Q: What does RPBE give for the (1 1 1) Al1 Co3 surface (No. 221) (d_slab = 4.1 Å)?
A: The density of electronic states g(E) within roughly 0.2 eV on either side of the Fermi level is 1.080 states/eV per atom, the spin polarisation of the electronic states near the Fermi level is -73.97 % and the maximum spin magnetic moment on a single atom is 1.512 μ_B.

Task: estimate the r2SCAN result for Al4 As3 P1 (No. 8).
Answer: formation energy -0.7 eV atom⁻¹

Q: What does r2SCAN give for Cd2 Se1 Te2 Zn1 (No. 44)?
A: The formation energy is -0.6 eV atom⁻¹.

Task: estimate the r2SCAN result for the (1 0 0) Ge3 Pt1 Sr1 surface (No. 107) (d_slab = 6.7 Å).
Answer: density of electronic states g(E) within roughly 0.2 eV on either side of the Fermi level 0.428 states/eV per atom

Task: estimate the PW91 result for Si replacing Ga (site 3 of 3) in Ga4 Mo3 Ti3 (No. 38) (Si doping level: 25%).
Answer: density of electronic states g(E) within roughly 0.4 eV on either side of the Fermi level 0.468 states/eV per atom

Q: What does PET-OMat-S (machine-learned potential) give for the (1 1 1) Ag3 Ti1 surface (No. 221) (d_slab = 9.4 Å)?
A: The surface energy σ is 0.8 J m-2.

Task: estimate the PBE0@PBE result for the (0 1 0) Ge1 O4 Sn1 surface (No. 14) (d_slab = 9.9 Å).
Answer: calculated electronic band gap 3.2 eV

Q: What does PBEsol give for the (1 1 0) Co surface (No. 225) (d_slab = 6.1 Å)?
A: The surface energy σ is 2.9 J m-2.
When Co (Fm-3m) is measured, the mean surface energy is 2.282 J/m² (high temperature, near melting point).

Q: What does PBE give for the (11-20) Al1 In2 P3 surface (No. 156) (d_slab = 6.2 Å)?
A: The VBM depth below vacuum is 5.4 eV.

Task: estimate the PBEsol result for Si replacing P (next to 4 Nb and 2 Ta) in Nb1 P2 Ta1 (No. 44) (substituted fraction x = 1/18).
Answer: cell length a 3.304 angstrom, unit-cell parameter b 3.337 angstrom, c 11.29 angstrom, avg. dopant–NN distance (6 neighbors) 2.555 angstrom and per-atom volume change ΔV/V0 0.369 %

Task: estimate the r2SCAN result for the (11-20) As2 B1 Ga2 Sb1 surface (No. 156) (d_slab = 3.9 Å).
Answer: VBM depth below vacuum 5.4 eV

Task: estimate the PBEsol result for the (1 0 0) In1 O3 Sc1 surface (No. 12) (d_slab = 17.2 Å).
Answer: E_vac − E_CBM 4.1 eV

Task: estimate the PBE0@PBE result for the (1 1 0) cubic Rb2Se surface (d_slab = 11.5 Å).
Answer: E_vac − E_CBM 1.3 eV

Q: What does PBEsol give for a nanosheet of Hf4 S3 Se2 Te3?
A: The work function is 5.0 eV.

Task: estimate the rev-vdW-DF2 result for a nanosheet of orthorhombic GeS (1 monolayer).
Answer: VBM depth below vacuum 5.1 eV
In the lab, GeS (orthorhombic (GeS-type, Pnma)) shows an ionisation energy of 5.7 eV (photoemission).

Q: What does PBE give for neutral S on the Pt site in a sheet of Hf1 Pt1 S6 Zr1 (periodic cell with 36 atoms) (remark: doubtful)?
A: The E_vac − E_CBM is 5.0 eV.

Q: What does PW91 give for N replacing O (next to 2 Hf and 1 Sn) in Hf1 O4 Sn1 (No. 65) (25% N doping, -0.8% biaxial strain in the (010) plane ({110} in the parent tetragonal cell))?
A: The net spin magnetic moment per cell is 1 μ_B and the maximum spin magnetic moment on a single atom is 0.544 μ_B.

Q: What does vdW-DF-cx give for Hf2 O8 Ti1 Zr1 (No. 25)?
A: The formation energy is -3.5 eV atom⁻¹.

Task: estimate the PBE+D3 result for Br2 Cd3 Cl6 Zn1 (No. 156).
Answer: reciprocal of the direction-averaged inverse hole effective mass 0.987 m_e

Q: What does PBEsol give for the (0 0 1) Al1 Mg1 Pt2 surface (No. 4) (d_slab = 10.0 Å)?
A: The work function is 4.0 eV.

Task: estimate the MACE-MPA-0+D3(BJ) (machine-learned potential) result for the (11-20) surface of InAlAs2 (P3m1) (6.2 Å film).
Answer: surface energy σ 0.7 J m-2

Task: estimate the B3LYP result for N replacing Se (site 1 of 3) in nevskite (BiSe) (substituted fraction x = 1/18).
Answer: calculated gap between the highest occupied and lowest unoccupied levels 0.000 eV

Q: What does RPBE give for Nb replacing Ir in Ir1 O2 (No. 205) (substituted fraction x = 1/8)?
A: The density of electronic states g(E) within roughly 0.4 eV on either side of the Fermi level is 0.485 states/eV per atom.

Q: What does RPBE give for the (11-20) Co1 Rh1 surface (No. 187) (d_slab = 6.6 Å)?
A: The net spin moment is 1.4 μ_B/atom.